First-principles data

| crystal | space group | method | remark | result | lab value |
|---|---|---|---|---|---|
| TiSnTe4 | P3m1 | PBE+D3(BJ) | - | volumetric mass density 6.628 g/cm3; average nearest-neighbor distance ⟨dNN⟩ 2.852 Å; a-axis length 3.923 Å; c 12.73 Å; ⟨dNN⟩ (Ti site, 6-fold coordination) 2.788 Å | - |
| CdC6 | P6/mmm | GGA-PBE | doubtful | volumetric mass density 2.320 g/cm3; c 8.356 Å; ⟨dNN⟩ (Cd site, 18-fold coordination) 4.367 Å | - |
| ordered ZrS0.5Se1.5 | P3m1 | PBE+D3(BJ) | - | volumetric mass density 5.271 g/cm3; average nearest-neighbor distance ⟨dNN⟩ 2.642 Å; a-axis length 3.711 Å; c 11.92 Å; ⟨dNN⟩ (Zr site, 6-fold coordination) 2.654 Å | - |
| Hf2Au3In3 | Amm2 | GGA-PBEsol | doubtful | volumetric mass density 13.79 g/cm3 | - |
| PbSi5C6 | P3m1 | GGA-PBEsol | - | volumetric mass density 5.056 g/cm3; average nearest-neighbor distance ⟨dNN⟩ 1.902 Å; a-axis length 3.177 Å; c 15.77 Å; ⟨dNN⟩ (Pb site, 4-fold coordination) 2.161 Å | - |
| Heusler MnCo2Ga | - | GGA-PBEsol | - | volumetric mass density 8.905 g/cm3; average nearest-neighbor distance ⟨dNN⟩ 2.449 Å; a-axis length 5.656 Å; ⟨dNN⟩ (Ga site, 8-fold coordination) 2.449 Å | a = 5.767 Å |
| Au4In | P-6m2 | GGA-PBEsol | - | volumetric mass density 16.62 g/cm3; average nearest-neighbor distance ⟨dNN⟩ 2.874 Å; a-axis length 3.007 Å; c 23.04 Å; ⟨dNN⟩ (Au site, 12-fold coordination) 2.940 Å | - |
| RuMn | Pm-3m | GGA-PBE | - | volumetric mass density 9.681 g/cm3; average nearest-neighbor distance ⟨dNN⟩ 2.590 Å; a-axis length 2.991 Å; ⟨dNN⟩ (Mn site, 8-fold coordination) 2.590 Å | - |
| NaF2H | R-3m | GGA-PBE | - | volumetric mass density 2.045 g/cm3; average nearest-neighbor distance ⟨dNN⟩ 1.450 Å; a-axis length 3.541 Å; c 13.91 Å; ⟨dNN⟩ (Na site, 6-fold coordination) 2.356 Å | density 2.14 g/cm³, a = 3.468, c = 13.76 Å (CsCl2I type, 298 K) |
| TaRuN2 | P-6m2 | GGA-PBEsol | - | volumetric mass density 12.41 g/cm3; average nearest-neighbor distance ⟨dNN⟩ 2.166 Å; a-axis length 2.918 Å; c 5.627 Å; ⟨dNN⟩ (Ru site, 6-fold coordination) 2.256 Å | - |
| RuCu | P4/mmm | GGA-PBEsol | - | volumetric mass density 10.86 g/cm3; average nearest-neighbor distance ⟨dNN⟩ 2.531 Å; a-axis length 2.531 Å; c 3.929 Å; ⟨dNN⟩ (Cu site, 12-fold coordination) 2.615 Å | - |
| SiPb | P63mc | GGA-PBE | - | volumetric mass density 6.360 g/cm3; average nearest-neighbor distance ⟨dNN⟩ 2.708 Å; a-axis length 4.419 Å; c 7.264 Å; ⟨dNN⟩ (Pb site, 4-fold coordination) 2.712 Å | - |